We ran DFT (PBEsol) on a (001)-oriented surface of diamond cubic Si (12.2 Å layer with hydrogen surface passivation) and found that its nucleus-to-nucleus film thickness excluding hydrogen atoms is 10.80 Å and its d_min (non-H atoms only) is 2.338 Å. When Cu6TeS2Se3 (space group P3m1) is calculated with MACE-MPA-0 (machine-learned potential), the highest zone-center phonon frequency of the computed cell is 302.1 cm⁻¹. We ran DFT (PBEsol) on the (010) surface of Ge2STe (space group Cm) (8.1 Å film) and found that its ionisation energy is 4.99 eV. We ran DFT (PBEsol) on a neutral Si vacancy (4-fold site) in ZnSiO3 (space group Cm) (30-atom cell, from the pure elements) and found that its defect formation enthalpy ΔHf is 9.97 eV. When a two-dimensional crystal of PdPtTe2Se2 (space group Pm, No. 6) (2-layer-thick film) is calculated with PBE+D3(BJ), the N(E) within ~0.2 eV of EF is 0.296 states/eV per atom. When a substitutional Pt impurity at the Ru site in Ru-Cu-Ga compound RuCuGa4 (space group Pmmm, No. 47) (on 1 of 4 sublattice sites) is calculated with DFT (LDA), the energy of substitution is -0.95 eV. When a film, in (100) orientation, of TiSi (titanium silicide) (~7 Å thick, outermost Ti replaced by Ta) is calculated with PW91, the N(E) within ~0.2 eV of EF is 0.680 states/eV per atom. We ran PBE+D3(BJ) on a sheet of Hf2VS6 (space group C2/m) (2 layers) and found that its N(E) within ~0.2 eV of EF is 0.458 states/eV per atom, its spin polarisation near the Fermi level is 97.27 % and its largest local magnetic moment (spin contribution) is 0.984 μ_B. We ran DFT (PBEsol) on a neutral Cu vacancy in Cu2GaAlO4 (copper gallium aluminum oxide) (space group P-3m1, No. 164) (biaxially strained by -1.2% in the (0001) plane, cell of 32 atoms) and found that its computed largest eigenvalue gap in the neighborhood of the Fermi level is 1.699 eV and its computed HOMO-LUMO energy gap ΔEHL is 0.000 eV. As measured, undoped CuAl0.5Ga0.5O2 (alloy, R-3m) has a band gap of 2.84 eV (optical absorption). When a (11-20)-oriented surface of wurtzite AgBr (17.4 Å thick) is calculated with DFT (LDA), the γ_surf is 0.09 J/m2. When a (110)-oriented surface of α-ThSi2 (5.8 Å thick) is calculated with DFT (r2SCAN), the γ_surf is 0.99 J/m2. When a substitutional In impurity at the Si site in ZrSiC2 (space group R3m, No. 160) (on 1 of 7 sublattice sites) is calculated with DFT (PBEsol), the energy of substitution is 1.89 eV. We ran DFT (r2SCAN) on a neutral Ge-on-Si antisite defect in CdLi2SiGe2 (space group R3m, No. 160) (pure-element reservoirs, 24-atom supercell) (remark: doubtful: it includes the strain energy of another functional's geometry) and found that its defect formation enthalpy ΔHf is -0.29 eV. When CSi3 (space group P3m1, No. 156) is calculated with DFT (PBE), the N(E) within ~0.2 eV of EF is 0.216 states/eV per atom and the avg. Fermi velocity vF is 4.922 10⁵ m/s. When a (11-20)-oriented surface of Li4CdP2 (lithium cadmium phosphide) (space group R-3m, No. 166) (6.6 Å thick) is calculated with DFT (PBE) (remark: doubtful), the smallest interatomic separation is 2.367 Å. We ran hybrid DFT (HSE06) on ordered In0.25Al0.75As (space group Cc, No. 9) and found that its computed band gap is 2.07 eV. We ran DFT (r2SCAN) on the (110) surface of ThGe2 (space group I41/amd) (5.7 Å film) and found that its work function φ is 3.73 eV. When the Ni-Cu compound Ni5Cu (space group Cm, No. 8) is calculated with DFT (PBE), the N(E) within ~0.4 eV of EF is 1.505 states/eV per atom, the spin polarisation near the Fermi level is -64.09 % and the largest local magnetic moment (spin contribution) is 0.595 μ_B. When a (11-20)-oriented surface of GaInPAs (space group P3m1, No. 156) (4.1 Å thick) is calculated with PBE+D4, the computed band gap is 1.74 eV. We ran PBE+U on a substitutional Ba impurity at the Cs site in Cs2MnTe2 (cesium manganese telluride) (space group C2/c, No. 15) (on 1 of 12 sublattice sites) (remark: doubtful: the moment doesn't fit the electron count, so bands are partly filled on this k-mesh) and found that its M_tot per cell is 0.503 μ_B and its largest local magnetic moment (spin contribution) is 4.536 μ_B. When a neutral Si vacancy (next to 5 Ge, 4 Mo and 1 W) in MoWGe2Si2 (space group P4mm, No. 99) (pure-element reservoirs, 24-atom supercell) is calculated with DFT (PBEsol), the defect formation enthalpy ΔHf is 2.40 eV. We ran AM05 on the (0001) surface of corundum-type Ti2O3 (space group R-3c) (7.0 Å film) and found that its γ_surf is 1.81 J/m2. We ran DFT (PBEsol) on a neutral H interstitial in Si2GeSn (space group P3m1) (32-atom cell, from the pure elements) and found that its defect formation enthalpy ΔHf is 0.78 eV. We ran DFT (PBE) on NaCl-type LiI and found that its static relative permittivity is 21.3. Measurements on LiI (Fm-3m) find a static permittivity of 16.85.